{"formula": "zinc-blende CuCl", "sg": "F-43m", "case": "(110) surface, 5.7 Å film", "xc": "DFT (PBE)", "ionization potential [eV]": 5.38}
{"formula": "CuPt-ordered GaP0.5As0.5", "measured": "GaP0.5As0.5 (alloy, F-43m): smallest direct gap = 2.04 eV (polycrystal, 1e+17 carriers per cm³, 300 K, electroreflectance)", "xc": "DFT (r2SCAN)", "computed smallest direct gap [eV]": 1.123}
{"formula": "TiBaO3", "sg": "No. 6", "case": "neutral O-site vacancy (V(O)) (next to 2 Ti), 30-atom simulation cell, with respect to the elemental phases", "xc": "DFT (PBE)", "remark": "doubtful: it includes the strain energy of another functional's geometry", "defect formation energy [eV]": 5.40}
{"formula": "BiSbSeTe2", "case": "neutral Sb vacancy (next to 2 Se and 4 Te) in a sheet, 20-atom cell, from the pure elements", "xc": "DFT (PBE)", "remark": "doubtful", "defect formation energy [eV]": 1.56}
{"formula": "YCrO3", "sg": "Pnma", "case": "(100) surface, 11.0 Å film", "xc": "PBE+U", "remark": "not the ground state; doubtful: it includes the strain energy of another functional's geometry", "surface energy [J/m²]": 1.63}
{"formula": "bcc Mo", "case": "(001) slab, thickness t = 15.8 Å", "measured": "Mo (Im-3m): mean surface energy = 2.6 J/m²", "xc": "spline MEAM (force field)", "surface energy [J/m²]": 2.88}
{"formula": "Ge4Bi3SbTe10", "sg": "No. 6", "xc": "DFT (r2SCAN)", "remark": "doubtful: the k-mesh, or the interpolation on it, may be too coarse", "density [g/cm³]": 6.419, "mean distance to the nearest neighbour [Å]": 2.845, "lattice constant a [Å]": 9.770, "lattice constant b [Å]": 6.050, "lattice constant c [Å]": 10.14, "β of the conventional cell [°]": 92.42}
{"formula": "α-SnSe", "case": "two-dimensional crystal, thickness of 4 layers", "measured": "SnSe (orthorhombic (GeS-type, Pnma)): electron affinity = 4.03 eV ((100) face, photoemission plus optical absorption)", "xc": "DFT (LDA)", "electron affinity [eV]": 3.97}
{"formula": "Fe2Mg9Ca", "sg": "No. 191", "xc": "DFT (r2SCAN)", "density of states within about 0.4 eV of the Fermi level [states/eV per atom]": 0.549, "spin polarisation near the Fermi level [%]": -27.15, "largest spin moment on one atom [μB]": 2.870}
{"formula": "InAg3", "sg": "No. 187", "case": "(11-20) slab, thickness t = 6.1 Å", "xc": "r2SCAN+SOC", "remark": "doubtful", "density of states within about 0.2 eV of the Fermi level [states/eV per atom]": 0.350}
{"formula": "wurtzite AlSb", "sg": "P63mc", "case": "(10-10) surface, 3.8 Å film", "measured": "AlSb (F-43m): ionisation energy = 5.2 eV", "xc": "SCAN", "ionization potential [eV]": 5.41}
{"formula": "WMo", "sg": "Pmm2", "xc": "DFT (PBEsol)", "lattice constant a [Å]": 4.444, "lattice constant b [Å]": 4.445, "lattice constant c [Å]": 6.284}
{"formula": "NbTaTi2C4", "sg": "No. 8", "xc": "WC", "density of states within about 0.4 eV of the Fermi level [states/eV per atom]": 0.305}
{"formula": "Ag2S", "sg": "Cmcm", "case": "Cl substituting for S, under -2.4% of biaxial strain in the (001) plane, 1 in 8", "measured": "undoped Ag2S (P21/c): band gap = 1.14 eV", "xc": "PBE+D3(BJ)", "computed widest gap near the Fermi level [eV]": 0.678, "computed gap between filled and empty levels [eV]": 0.000}
{"formula": "pyrite-type CuSe2", "xc": "DFT (PBE)", "density of states within about 0.4 eV of the Fermi level [states/eV per atom]": 0.570}
{"formula": "MoTi2Si6", "sg": "No. 21", "case": "(001) slab, thickness t = 19.4 Å", "xc": "DFT (LDA)", "remark": "doubtful: it includes the strain energy of another functional's geometry", "surface energy [J/m²]": 2.30}